Computed values

At the DFT (r2SCAN) level, ScPd2Zn (space group P4/mmm, tetragonal) shows a ρ0λ within the basal plane of 18.55 10⁻¹⁶ Ω m² and a ρλ figure of merit for c-axis transport of 7.264 10⁻¹⁶ Ω m².

At the DFT-PBEsol level, NaGeAs (space group P3m1) (remark: without LO-TO splitting) shows a maximum zone-center phonon frequency (no LO-TO splitting) of 268 1/cm.

According to PET-OMAD-S (machine-learned potential), AgAl3As2Te2 (space group P-4m2, tetragonal) has an E_form of -0.33 eV/atom.

At the DFT-PBEsol level, Ru3PtAl4 (space group Pmmm) (on the lattice of Ru3NiAl4) shows an EPC constant λ of 0.257 and a mean free path of electrons at room temperature of 12.90 nm.

At the LAK level, Sr2LaFeO6 (space group Fm-3m, cubic) (remark: not the ground state) shows a mean atomic volume of 14.5 A^3/atom.

According to DFT-PBEsol, Cu3Au2Sn (space group C2/m, monoclinic) (remark: doubtful: the cells may differ in a second way, such as a distortion that only some of them made, so their differences needn't come from the stated change) has an average distance from Cu to its 12 nearest neighbors of 2.744 Å and an average distance from Au to its 12 nearest neighbors of 2.845 Å.

According to optB88-vdW, Ca6ZrS8 (space group Fm-3m, cubic) has an E_form of -2.30 eV/atom.

According to SG4, SrSnF6 (space group R-3) (remark: doubtful) has a hole conductivity effective mass (directional harmonic mean) of 6.695 m₀.

At the DFT-PBEsol level, NaBrF2 (space group P63/mmc) shows a mean atomic volume of 18.3 A^3/atom.

According to DFT (r2SCAN), CaIn2PbIBr5 (space group P1, triclinic) has an average electron effective mass of 0.88 m₀.

At the DFT (r2SCAN) level, WRh3 (space group Pm-3m) shows a D_calc of 14.52 g/cm^3, a mean NN distance of 2.711 Å, a unit-cell edge length a of 3.834 Å and a ⟨d⟩ from the W site to its 12 NNs of 2.711 Å.

At the DFT-PBEsol level, Pb4Se5S3 (space group Cm) shows an E_form of 0.00 eV/atom.

At the DFT (r2SCAN) level, β-MoSi2 (space group P6222) (+1.8% shear strain between [1-100] and [0001]) (remark: without LO-TO splitting) shows a maximum zone-center phonon frequency (no LO-TO splitting) of 419 1/cm. In the lab, unstrained MoSi2 (I4/mmm) shows a highest zone-centre phonon of 440 cm⁻¹ (Raman scattering).

According to HISS+SOC, Ca2AuSb (space group P4/mmm, tetragonal) has a density of states within about 0.2 eV of the Fermi energy of 0.239 states/eV per atom and a ⟨vF⟩ of 7.770 10⁵ m/s.

According to hybrid DFT (HSE06), In2Al4AsPSb4 (space group Cm) has an E_form of -0.28 eV/atom.

According to DFT (LDA), Hg2ZnSe3 (space group P3m1, trigonal) (pressure: 2 GPa) has a mean atomic volume of 24.9 A^3/atom.

At the PET-OMAD-S+D3(BJ) (machine-learned potential) level, Cu2GaBS4 (space group I-4, tetragonal) ([100] axis strained uniaxially by +1.5%) shows a mean atomic volume of 15.5 A^3/atom.

At the DFT-PBEsol level, Rb2KNbO4 (space group I-42m, tetragonal) shows a total (electronic + ionic) dielectric constant of 5.8.

At the PBEsol+D3(BJ) level, KTlS2 (space group P-6m2, hexagonal) shows an average electron effective mass of 0.33 m₀.

According to OFR2, AuAsO2 (space group P21/m, monoclinic) has a mean atomic volume of 14.6 A^3/atom.

According to DFT-PBEsol, TiIr3 (space group P63/mmc, hexagonal) has a density of states within about 0.2 eV of the Fermi energy of 0.867 states/eV per atom, a G_Hill of 173.8 GPa, a Young's modulus (Voigt–Reuss–Hill average) of 441.5 GPa, an elastic stiffness constant C11 of 574.7 GPa, an elastic stiffness constant C12 of 189.0 GPa and an elastic stiffness constant C13 of 186.1 GPa.

At the DFT (r2SCAN) level, MgCd4S2Se3 (space group Imm2, orthorhombic) (-1.5% (001) biaxial strain) shows a lowest optical-branch frequency at the BZ center (negative for an imaginary mode) of 34.70 1/cm, an orientationally averaged electronic relative permittivity εr,∞ of 5.613 and a static refractive index n(0) averaged over directions of 2.369.

At the WC level, Ta7In (space group Fm-3m) shows a theoretical band-gap energy of 0.00 eV.

According to PET-OMat-S (machine-learned potential), monoclinic WP2 has a lowest optical-branch frequency at the BZ center (negative for an imaginary mode) of 126.7 1/cm.